PBE+D3 gives Hg3P2 [Pn-3m, No. 224] a mean atomic volume of 24.9 Å³ per atom.

PBE+D3(BJ) gives Ga4S3Te3 [C2/m, No. 12] (P = 3 GPa) a mean atomic volume of 21.6 Å³ per atom.

optB88-vdW predicts that MoWS2Se2 [P-6m2, No. 187] (P = 6 GPa) has a mean atomic volume of 18.1 Å³ per atom.

PBEsol predicts that Zr3P2S3 [P-62m, No. 189] has a mean atomic volume of 19.2 Å³ per atom.

When SnCs (I41/acd) is measured, the volume is 45.51 Å³/atom (295 K, diffraction). PBEsol gives SnCs [Cmcm, No. 63] a mean atomic volume of 47.6 Å³ per atom.

As measured, SiC (P3m1) has a volume of 10.34 Å³/atom (diffraction). LDA predicts that 10H-SiC [P3m1, No. 156] has a mean atomic volume of 10.1 Å³ per atom.

PW91 predicts that LuScTa2O8 [Cm] (-3% uniaxial strain along [100]) has a mean atomic volume of 14.4 Å³ per atom.

LDA gives SbAsP2 [P1] a mean atomic volume of 21.5 Å³ per atom.

PBE predicts that LaYAl2O6 [R32] (-0.5% biaxial strain in the (0001) plane) has a mean atomic volume of 10.7 Å³ per atom.

PBE gives cubic perovskite MoPbO3 (P = 6 GPa) a mean atomic volume of 12.6 Å³ per atom.

Experiment gives AgSrAs (P63/mmc) a volume of 24.55 Å³/atom (diffraction). r²SCAN predicts that AgSrAs [P63/mmc, No. 194] has a mean atomic volume of 25.0 Å³ per atom.

PBEsol predicts that Ti3HfO8 [Cmmm, No. 65] (-1% isotropic strain within the (001) plane) has a mean atomic volume of 10.7 Å³ per atom.

PBE predicts that V2La3B3C3 [P63/m, No. 176] has a mean atomic volume of 16.0 Å³ per atom.

Experiment gives HfN (Fm-3m) a volume of 11.53 Å³/atom (diffraction). r²SCAN gives rock-salt HfN a mean atomic volume of 11.6 Å³ per atom.

PBE+D3 gives SnMgP2 [Ima2, No. 46] a mean atomic volume of 28.7 Å³ per atom.

PET-OMat-S (machine-learned potential) predicts that AlGa5N6 [P31m, No. 157] (+1.5% isotropic strain within the (0001) plane) has a mean atomic volume of 11.8 Å³ per atom.